How well do first-principles methods describe UNb3O10 (Fddd)?

Volume: calculated: r2SCAN+U 13.57 Å³/atom | expt.: 13.44 Å³/atom (diffraction)